Computed values

Compound	Symmetry	Functional	Volume [Å³ per atom]	measured
CsScTe<sub>2</sub>	I-42d	r2SCANh	45.9	-
sodium arsenide	P6<sub>3</sub>cm	HSEsol	24.3	Na3As (P63/mmc): volume = 25.17 Å³/atom (diffraction)
ZnLi2B2O5	P21	HSE06 hybrid DFT	8.0	-
K<sub>2</sub>HgNiF<sub>6</sub>	Fm-3m	r2SCAN meta-GGA	15.4	-
Zr<sub>6</sub>N<sub>7</sub>	R3	r2SCAN meta-GGA	11.9	-
Lu<sub>4</sub>Ir<sub>7</sub>Si<sub>6</sub>	Im-3m	r2SCAN meta-GGA	16.0	-
KLiHfF<sub>6</sub>	P4<sub>2</sub>/mmc	DFT (PBE)	15.8	-
Al<sub>3</sub>MoO<sub>6</sub>	Pna2<sub>1</sub>	r2SCAN+U	9.8	-
In<sub>2</sub>SnS<sub>4</sub>	P3m1	r2SCAN meta-GGA	25.7	-
Ho3FeAl3Si2	P-62m	DFT (PBE)	18.8	-
PaOs<sub>2</sub>Si<sub>2</sub>	I4/mmm	r2SCAN meta-GGA	16.6	-
Ca<sub>2</sub>VTcO<sub>6</sub>	P2<sub>1</sub>/c	r2SCAN+U	11.2	-
V3AsCl3	R-3m	r2SCAN meta-GGA	19.7	-
Li8MgGe	R-3m	DFT (PBE)	17.9	-
Mn<sub>2</sub>FeS<sub>3</sub>	P6<sub>3</sub>22	r2SCAN meta-GGA	16.5	-
CoSn-type tantalum nitride	-	DFT (PBE)	11.7	volume = 11.31 Å³/atom (diffraction)